Computed values

| formula | symmetry | theory | volume per atom [A^3/atom] | measured |
|---|---|---|---|---|
| NbICl3 | #71 | r2SCAN+rVV10 | 28 | - |
| Ca2InBiN | #123 | r2SCAN meta-GGA | 23 | - |
| La2Ni16Zn | #160 | r2SCAN meta-GGA | 13 | - |
| MgPtTe2 | Immm | r2SCAN+rVV10 | 27 | - |
| Ce4CI2Br3 | C2/m | r2SCAN+U | 32 | - |
| SiO2 (silica) | #19 | r2SCAN meta-GGA | 15 | SiO2 (P3221): volume = 12.56 Å³/atom (diffraction) |
| Ba3Pd2As3 | #63 | r2SCAN+rVV10 | 27 | - |
| YSc6Zr | #187 | r2SCAN meta-GGA | 26 | - |
| MgAuGa | #62 | r2SCAN meta-GGA | 18 | MgAuGa (P-62m): volume = 17.62 Å³/atom (296 K, diffraction) |
| SrCaZnN2 | #107 | r2SCAN meta-GGA | 18 | - |
| SrCa2MgBr8 | #10 | r2SCAN+rVV10 | 32 | - |
| PuP5 | #11 | r2SCAN meta-GGA | 19 | - |
| TiPdAuGa | #216 | r2SCAN meta-GGA | 16 | - |
| Rb3La2PuTe6 | #12 | r2SCAN+rVV10 | 40 | - |
| ZnIn2Ga | R3m | r2SCAN meta-GGA | 23 | - |
| La3Mn2N5 | #71 | r2SCAN meta-GGA | 15 | - |
| Co(OH)F (cobalt hydroxide fluoride) | #160 | r2SCAN+U+rVV10 | 10 | - |
| ScNi2Zn10 | #63 | r2SCAN meta-GGA | 14 | - |
| FrAsH | #12 | r2SCAN+rVV10 | 29 | - |
| Ca6Ag2Au | #71 | r2SCAN meta-GGA | 30 | - |
| KUI2Br8 | #2 | r2SCAN+rVV10 | 40 | - |
| NaAlNb(PO4)3 | #161 | r2SCAN meta-GGA | 13 | - |
| CaGeSi | R3m | r2SCAN meta-GGA | 23 | - |
| K3TaF8 (potassium octafluorotantalate) | #186 | r2SCAN meta-GGA | 15 | volume = 15.53 Å³/atom (298 K, diffraction) |
| Ca2BiTaO6 | #36 | r2SCAN meta-GGA | 15 | - |
| C10H6Br2 | Pnma | r2SCAN+rVV10 | 12 | - |
| K2InNpBr6 | P21/c | r2SCAN+U | 37 | - |
| Zn3In2O6 | #160 | r2SCAN meta-GGA | 13 | - |
| Sr3Bi2 | R-3 | r2SCAN+rVV10 | 40 | - |
| Cs2Ba2US6 | #12 | r2SCAN+rVV10 | 36 | - |
| C3H7NO2 | P212121 | r2SCAN+rVV10 | 8 | volume = 8.10 Å³/atom (23 K, diffraction) |
| Mg5In6Bi | #71 | r2SCAN meta-GGA | 24 | - |